Simulation summary

## Cu3BiSe4 [P-43m]
r2SCAN results
density: 6.344 g/cm³
⟨dNN⟩: 2.446 Å
lattice parameter along the a axis: 5.721 Å
avg. NN distance at the Se site (3 neighbors): 2.406 Å

## NaAgGa2Te4 [I-42m]
HSE06 results
calculated direct band gap: 0.890 eV

## wolframite-type GaTaO4 [P2/c], -2% biaxial strain in the (010) plane
DD-RSH-CAM results
calculated VBM–CBM gap: 6.53 eV
expt.: unstrained GaTaO4 (P2/c): band gap = 4.61 eV (powder, diffuse reflectance)

## PtAu15 [P-6m2]
LAK results
D(E) averaged from about 0.4 eV below to about 0.4 eV above EF: 0.305 states/eV per atom

## Fe2Ni2OsIr7 [Cmm2]
LDA results
magnetic moment per atom: 0.41 Bohr magnetons per atom

## B20 MnSi [P213], +0.5% uniaxial strain along [001]
r2SCAN results
magnetic moment per atom: 1.03 Bohr magnetons per atom
expt.: unstrained MnSi (B20, P213): saturation moment per atom = 0.2 μB (spontaneous moment per Mn; helimagnetic in zero field)

## TaNbS4 [R3m]
rVV10 results
C33: 55.81 GPa
C44: 13.09 GPa
Poisson's ratio (Hill): 0.250

## BaSrPdAg3Ga4 [I212121], ε_[001] = +4.5%, uniaxial
PET-MAD-S 1.6 (machine-learned potential) results
energy difference ΔE with respect to the unstrained lattice: 5.224 meV/atom
σ_uniaxial (tensile > 0): 1.584 GPa

## La2Al2Ge [Cmcm]
r2SCAN results
D(E) averaged from about 0.2 eV below to about 0.2 eV above EF: 0.700 states/eV per atom

## VCrMo2C2N2 [P-3m1]
r2SCAN results
calculated VBM–CBM gap: 0.00 eV

## TiSn2 [Fddd], at the lattice parameters of MoSn2
r2SCAN results
bulk modulus B: 104 GPa

## C3S8 [P-1], at a pressure of 1 GPa
r²SCAN+D3(BJ) results
softest optical mode frequency at q = 0 (negative if unstable): 44.28 cm^-1

## alpha-B, ε_[11-20] = -0.8%, uniaxial
TASK results
electron effective mass: 0.54 m₀
expt.: unstrained B (β-rhombohedral, R-3m): electron mass = 4.5 m_e

## C2H12Ga2N2 [P21/c], +2.25% shear strain between [001] and [010]
HSE06+D3 results
calculated VBM–CBM gap: 6.04 eV

## Nb2Sn3Pb [Fdd2]
PBEsol results
ΔEf: -0.12 eV/atom

## WCu6Al5 [Cmmm]
PET-MAD-S 1.6 (machine-learned potential) results
mean atomic volume: 13.2 Å^3/atom